1. RhPdIn$_{2}$ (#225): MACE-MPA-0 (machine-learned potential) average volume per atom 17.4 Å³/atom
2. GaS (#166), at 1 GPa: r²SCAN+D3(BJ) calculated bandgap 1.84 eV; vs lab value: GaS (3-layer polytype, R-3m): band gap 2.55 eV (film, room-temperature photoluminescence)
3. Sn$_{2}$HfO$_{4}$ (#135): PBEsol (remark: without LO-TO splitting) highest Γ-point phonon frequency 645 cm^-1
4. Os$_{9}$O$_{10}$ (#2): PBEsol lowest zone-center optical phonon frequency (negative if imaginary) 59.81 cm^-1